First-principles data

| formula | symmetry | case | lab value | functional | atomic volume [Å^3/atom] |
|---|---|---|---|---|---|
| BiInO3 | Pna21 | +2.25% biaxial strain in the (100) plane | unstrained BiInO3 (Pna21): volume 13.99 Å³/atom (diffraction) | DFT-PBEsol | 14.3 |